Calculated properties

With MS2, we obtain for ScTe (P6₃/mmc) a DOS within ~0.2 eV of EF of 0.529 states/eV per atom.
With DFT (r2SCAN), we obtain for CoPdAg2In (P3m1) (+0.8% biaxial strain in the (0001) plane) a net spin moment of 0.42 μB/atom.
With hybrid DFT (HSE06), we obtain for Sn₅SiC₆ (Cm) a DOS within ~0.4 eV of EF of 0.051 states/eV per atom and an alloy formation enthalpy from the Imm2 parent compounds SiC and SnC of 61.56 meV atom⁻¹.
With DFT (PBEsol), we obtain for Ti₂Ir (I4/mcm) (remark: without LO-TO splitting) a highest-frequency Γ mode without LO–TO splitting of 273 cm^-1.
With DFT (r2SCAN), we obtain for Au2ZnGe (Fm-3m) a DOS within ~0.2 eV of EF of 0.433 states/eV per atom, an avg. Fermi velocity vF of 9.397 10⁵ m/s, an orientationally averaged unscreened plasma frequency of 8.287 eV and an orientationally averaged ρλ figure of merit of 7.561 10⁻¹⁶ Ω m².
Calculations on anatase-type SnO₂ (I4₁/amd) with DFT (PBEsol) yield a mean atomic volume of 13.7 Å^3/atom. In the lab, SnO2 (P42/mnm) shows a volume of 11.92 Å³/atom (diffraction).
With BLYP, we obtain for ScPdAg (Cmcm) (under +4.5% shear between [010] and [100]) a DOS within ~0.2 eV of EF of 0.534 states/eV per atom, a strain-induced change in total energy of 5.557 meV atom⁻¹ and a shear stress component of 2.117 GPa.
With DFT (PBEsol), we obtain for ScInSe₃ (P2₁/m) a mean atomic volume of 26.7 Å^3/atom.
With SCAN, we obtain for MgTiCuZn (F4̄3m) a mean atomic volume of 14.9 Å^3/atom.
Calculations on Pb₄Se₂STe (Cm) (under uniaxial strain of -1% in the [001] direction) with PET-MAD-S 1.6 (machine-learned potential) yield a mean atomic volume of 30.1 Å^3/atom.
Calculations on AuSnBi (F-43m) with DFT (r2SCAN) yield a DOS within ~0.2 eV of EF of 0.372 states/eV per atom, an avg. Fermi velocity vF of 7.409 10⁵ m/s, an elastic stiffness constant C11 of 97.17 GPa, an elastic stiffness constant C12 of 57.88 GPa and an elastic stiffness constant C44 of -0.80 GPa.
Calculations on SrIn2O4 (Pnma) (+1.2% uniaxial strain along [001]) with MGGAC yield a calculated energy gap of 2.95 eV. In experiments on unstrained SrIn2O4 (orthorhombic, Pnma), the band gap is 3.67 eV (powder, diffuse reflectance).